[DFT-PBEsol] BaSr2ZrAl2O9 (space group P-3m1, No. 164), (0001) plane strained biaxially by -1%: volume = 12 Å³ per atom
[DFT-PBEsol] CsCl-type TiRu, -4.5% uniaxial strain parallel to [111]: volume = 14 Å³ per atom; vs measured: unstrained TiRu (Pm-3m): volume = 14.47 Å³/atom (diffraction)
[DFT-r2SCAN] AuNiTe2 (space group R-3m, No. 166): volume = 21 Å³ per atom
[DFT-PBEsol] AlB4P3As2 (space group R3m, No. 160): volume = 14 Å³ per atom